1. Li2TeS3 in P2_1/c, monoclinic: DFT-PBEsol lattice parameter a 5.355 Å, cell parameter along the b axis 11.32 Å, cell parameter along the c axis 7.668 Å, ρ 3.396 g/cm3, ⟨dNN⟩ 2.450 Å, lattice angle β of the conventional cell 91.25 degrees; vs measured: a = 5.437 Å (single crystal, 293 K, single-crystal X-ray diffraction, on the paper's own axes)